DFT results

Sc9ZrAl2 (space group P4/mmm), Ga substituting for Al, 1 in 4 by DFT-HSE06 → substitutional energy -0.25 eV
hexagonal FeB (iron monoboride) (space group P-6m2, #187) by SCAN+rVV10 → cell volume per atom 7.9 Å³/atom [experimental value: FeB (Pnma): volume = 8.23 Å³/atom (300 K, diffraction)]
hexagonal Au3Ag3Al2 (space group P-62m, #189), (10-10) slab, 18.8 Å slab by MS-PBEl → DOS within ~0.2 eV of EF 0.272 states/eV per atom
tetragonal Pb4S2SeTe (space group P4mm, #99) by DFT-PBEsol → cell volume per atom 28.6 Å³/atom
tetragonal Fe4Rh5Zn (space group P4/mmm, #123), (1 0 1) slab, 11.6 Å slab by DFT-PBEsol → DOS within ~0.2 eV of EF 0.758 states/eV per atom, spin polarisation in the vicinity of the Fermi level -46.76 %, largest single-site spin moment (m_max) 3.213 Bohr magnetons
VIrCuGa, (110) film, t ≈ 10 Å, outermost Cu atoms replaced with Ag by DFT-r2SCAN → calculated energy band gap 0.00 eV
cubic TaRhNi4 (space group F-43m, #216), neutral missing nickel atom, supercell of 24 atoms by DFT-r2SCAN → DOS within ~0.4 eV of EF 1.125 states/eV per atom
tetragonal V4Mo5 (space group I4/mmm, #139) by DFT-PBEsol → bulk elastic modulus 246 GPa
rhombohedral vanadium sesquioxide by DFT-r2SCAN → DOS within ~0.4 eV of EF 0.478 states/eV per atom, spin polarisation in the vicinity of the Fermi level 99.10 %, largest single-site spin moment (m_max) 1.659 Bohr magnetons [experimental value: ordered moment = 1.2 μB (for V)]
orthorhombic SrScAgSSe2 (space group Cmcm, #63) by PET-OMat-S (machine-learned potential) → cell volume per atom 23.3 Å³/atom
AgTaO3 (space group R-3c), Zr substituting for Ta, 1 in 8 by AM05 (remark: doubtful) → cell spin magnetic moment 0.341 Bohr magnetons, largest single-site spin moment (m_max) 0.018 Bohr magnetons
Ca4Cu3Al (space group Pmm2), Ag substituting for Cu (site 1 of 3), 1 in 12 by DFT-PBEsol → DOS within ~0.4 eV of EF 0.663 states/eV per atom
lambda-manganese dioxide by r2SCAN+rVV10 (remark: not the ground state) → largest single-site spin moment (m_max) 2.699 Bohr magnetons [experimental value: MnO2 (P42/mnm): ordered moment = 2.34 μB (for Mn)]
orthorhombic Ba5GaSi2 (space group Fmmm, #69), substitutional lanthanum impurity at the barium site (13-fold site), 1 of 20 replaced by DFT-HSE06 → substitutional energy -0.42 eV
monoclinic SnPtS2Se2 (space group Cm, #8) by PET-MAD-S 1.6+D3(BJ) (machine-learned potential) → G_VRH 23.98 GPa, E_VRH 60.44 GPa, isotropic Poisson ratio (VRH) 0.260
rhombohedral Mo3Co3Al2 (space group R32, #155), (10-10) slab, 8.0 Å slab by DFT-PBEsol → DOS within ~0.2 eV of EF 1.083 states/eV per atom
orthorhombic TaMoS2Se2 (space group Pmc21, #26), sheet, 1 ML by r2SCAN+D3(BJ) → cleavage energy Ecl 0.45 J/m2
Sr4PdZn3 (space group Pmm2), neutral Sr vacancy (next to 4 Pd, 6 Sr and 3 Zn), 32-atom cell by DFT-HSE06 → DOS within ~0.4 eV of EF 0.563 states/eV per atom
orthorhombic MgP2 (space group Pna21, #33) by DFT-r2SCAN → lattice parameter a 9.848 Å, unit-cell parameter b 5.370 Å, lattice parameter c 5.242 Å
ZrTiZnGa (space group I-4m2), (100) surface, 4.1 Å film by DFT-PBEsol → calculated energy band gap 0.00 eV
K2Na2HgAs2 (space group R-3m), (11-20) surface, 5.3 Å film by DFT-r2SCAN → electron affinity 1.89 eV
monoclinic SnPt2STe4Se (space group Cm, #8) by HSE06+D3(BJ) → DOS within ~0.4 eV of EF 0.135 states/eV per atom
rhombohedral Mn3Ge2 (space group R-3m, #166) by PET-OMat-S (machine-learned potential) → bulk elastic modulus 102 GPa
orthorhombic TaW3Se8 (space group Pmm2, #25), neutral tantalum-on-tungsten antisite (site 3 of 3), 24-atom simulation cell, with respect to the elemental phases by DFT (LDA) (remark: doubtful: it includes the strain energy of another functional's geometry) → defect formation energy -0.86 eV
monoclinic SrTeO4 (strontium tellurate) (space group C2/c, #15), neutral missing oxygen atom (next to 1 Te), supercell of 24 atoms by DFT-HSE06 → calculated gap between the highest occupied and lowest unoccupied levels 3.634 eV
tetragonal MnNi2Zn (space group P4/mmm, #123), substitutional titanium impurity at the manganese site, 1 of 8 replaced by DFT-r2SCAN (remark: doubtful: it relaxed to a cell whose proportions differ from the given one's by over 8%) → DOS within ~0.4 eV of EF 0.363 states/eV per atom, spin polarisation in the vicinity of the Fermi level -6.02 %, cell spin magnetic moment 35.8 Bohr magnetons, largest single-site spin moment (m_max) 3.836 Bohr magnetons
orthorhombic In3Ga2Al3N8 (space group Cmm2, #35) by DFT-HSE06 → calculated largest gap near EF 2.264 eV, calculated gap between the highest occupied and lowest unoccupied levels 2.264 eV
monoclinic Ca2Ni3O8 (space group C2/m, #12), (1 1 0) slab, 10.0 Å slab by DFT-r2SCAN → calculated energy band gap 0.49 eV
tetragonal ScZrIn (space group I4mm, #107), (1 0 0) slab, 6.6 Å slab by DFT-r2SCAN → WF 3.37 eV
orthorhombic Y2HfO5 (space group Cmcm, #63), (0 0 1) slab, 10.8 Å slab by DFT-r2SCAN → surface energy 1.44 J/m2
monoclinic PbCd3S4 (space group Pm, #6), neutral missing cadmium atom (site 1 of 3), supercell of 32 atoms by DFT (LDA) → cell spin magnetic moment 1.944 Bohr magnetons, largest single-site spin moment (m_max) 0.602 Bohr magnetons
Ca4GaP (space group P4/mmm), neutral Ga-on-P antisite, 24-atom cell by DFT-HSE06 → DOS within ~0.4 eV of EF 0.487 states/eV per atom